DFT (LDA) predicts that Ba2CuIn in Fm-3m, #225 has a formation energy of -0.09 eV per atom.
As measured, unstrained HfO2 (P21/c) has a volume of 11.53 Å³/atom (diffraction). DFT-HSE06 predicts that HfO2 in P42/nmc (+4.5% uniaxial strain along [001]) has a volume of 11.3 Å³ per atom.
DFT (LDA) predicts that In3GaSeS3 in Pm, #6 (under biaxial strain of -3% in the (001) plane) has a computed band gap of 1.41 eV.
DFT-r2SCAN gives Mg2ScPb in P4/mmm, #123 a volume of 22.5 Å³ per atom.